Crystal & Symmetry & System & Method & Remark & Result & experiment \\
\hline
Nb1 Te5 & Cmcm & without spin polarization & r2SCAN+rVV10 & - & average volume per atom 31.9 Å3/atom & - \\
H1 Hf2 Ir6 & Fm$\bar{3}$m & - & r²SCAN & - & bulk modulus 299 GPa & - \\
Ca1 Li1 N1 Sn1 & I4mm & (001)-oriented surface & r2SCAN+rVV10 & - & surface energy 0.80 J m⁻² & - \\
Ga2 La2 Se1 & R$\bar{3}$m & - & r²SCAN & - & ΔE$_{f}$ -1.44 eV atom⁻¹ & - \\
L21 Co$_{2}$TiGa & - & (110)-oriented surface & r²SCAN & on (110), N next to Ti, H to Co and Ti & r2SCAN NH$_{3}$* dissociation barrier 0.75 eV; r2SCAN saddle-point energy for NH$_{3}$ dissociation -0.385 eV & - \\
Fe1 Ru2 Sn1 & Fm$\bar{3}$m & - & r²SCAN & - & net magnetic moment μ 1.09 Bohr magnetons per atom & saturation moment per atom 0.825 μB (Heusler, 77 K, in a field of 7 kOe) \\
LiNb7O12 & P21/c & - & r²SCAN & - & max. atomic moment 0.14 μB; saturation magnetization 0.00 T & - \\
Bi4 Mg1 Ni2 & Cmcm & - & r2SCAN+rVV10 & - & net magnetic moment μ 0.00 Bohr magnetons per atom & - \\
Ag1 In1 Se4 Si1 & I$\bar{4}$ & - & r2SCAN+rVV10 & - & bulk modulus 34 GPa & - \\
cubic SnO$_{2}$ & Pa$\bar{3}$ & - & r2SCANh & - & average volume per atom 10.9 Å3/atom & SnO2 (P42/mnm): volume 11.91 Å³/atom (diffraction) \\
As4 Mo1 Ta4 & I4/m & (120)-oriented surface & r²SCAN & - & electron work function 3.92 eV & - \\
Ga2 N1 Ta3 & P4$_{1}$32 & iron in an interstitial position (Fe$_\text{i}$) & r²SCAN & - & binding energy of an extra iron atom to the host lattice -3.83 eV; ΔV$_{rel}$(Fe_i) 15.1 Å³; total magnetic moment of the cell with one extra Fe atom relative to the pristine cell 1.42 μB & - \\
Bi1 Rb1 Te2 & R$\bar{3}$m & - & r²SCAN & - & net magnetic moment μ 0.00 Bohr magnetons per atom & - \\
Fe8Ni & I4/mmm & (110) surface & r²SCAN & on the Fe side of (110), next to Fe & r2SCAN H$_{2}$O* dissociation barrier 0.45 eV; r2SCAN dissociative adsorption energy of H$_{2}$O (adjacent fragments) -2.07 eV; r2SCAN saddle-point energy for H$_{2}$O dissociation -0.044 eV & - \\
Ba1 In2 P2 & P2$_{1}$/m & - & a search for surface states (r2SCAN+rVV10) & - & calculated band gap narrowing due to unoccupied surface states 0.00 eV; calculated energy by which filled surface states extend into the bandgap 0.00 eV; calculated portion of the bandgap spanned by surface states 0.00 eV & - \\
β-GeS2 & P21/c & Ga on Ge's site & the study of a defect (r2SCAN+rVV10, against HSE06's band edges, with one trapped carrier's self-interaction removed) & - & defect formation energy (DFE) with E$_{F}$ at the center of the band gap, under defect-favoring growth conditions 0.36 eV & - \\
Hf1 Pd12 Sn3 & P4/mmm & - & r²SCAN & - & net magnetic moment μ 0.00 Bohr magnetons per atom & - \\
α-Ta$_{2}$C & - & (01$\bar{1}$2)-oriented surface & r²SCAN & - & surface energy 3.15 J m⁻² & - \\
Al1 Cu5 Pd4 & R$\bar{3}$m & - & r2SCAN+rVV10 & - & average volume per atom 12.9 Å3/atom & - \\
Al3 Cu1 Er3 Ge2 & P$\bar{6}$2m & (10$\bar{1}$0)-oriented surface & GGA-PBEsol & - & surface energy 1.32 J m⁻² & - \\
Nb3C2 & R-3m & - & r²SCAN & - & ΔE$_{f}$ -0.64 eV atom⁻¹ & - \\
orthorhombic LiInSe$_{2}$ & - & - & HSE06 & - & average volume per atom 26.4 Å3/atom & - \\
Fe1 Ga1 U1 & Amm2 & - & r²SCAN & - & average volume per atom 17.3 Å3/atom & - \\
Ag2MgSiTe4 & I-42m & (101) surface & r²SCAN & - & surface energy 0.29 J m⁻² & - \\
Cu2 Ge1 Se1 Te2 & Cc & (100)-oriented surface & r²SCAN & - & surface energy 0.34 J m⁻² & - \\
Ag4 Au1 Pd4 & I4/mmm & - & r²SCAN & - & net magnetic moment μ 0.00 Bohr magnetons per atom & - \\
O6 Sc3 Y1 & Ia$\bar{3}$ & (111)-oriented surface & r²SCAN & - & valence band maximum below the vacuum level 6.08 eV & - \\
CsCl-type MgPd & Pm-3m & (110) surface, slab: large & BEEF-vdW, on RPBE's structures & - & energy of adsorption E$_{ad}$ of carbon at the BEEF-vdW level 3.50 eV; energy of adsorption E$_{ad}$ of oxygen at the BEEF-vdW level -0.35 eV; E$_{ads}$(C) − E$_{ads}$(O) (BEEF-vdW) 3.856 eV & - \\
Co1 Ta1 Te3 & P2$_{1}$/m & - & r²SCAN & - & ΔE$_{f}$ -0.31 eV atom⁻¹ & - \\
S6 Y5 & C2/m & - & r²SCAN & - & average volume per atom 22.9 Å3/atom & - \\
monoclinic LaVO$_{4}$ & - & - & G₀W₀@r2SCAN & - & quasi-particle gap from single-shot GW 5.71 eV & band gap 3.4 eV (monoclinic monazite, powder, 300 K, diffuse reflectance) \\
Bi1 I10 In1 O30 Rb4 & C2 & - & r2SCANh & - & net magnetic moment μ 0.00 Bohr magnetons per atom & - \\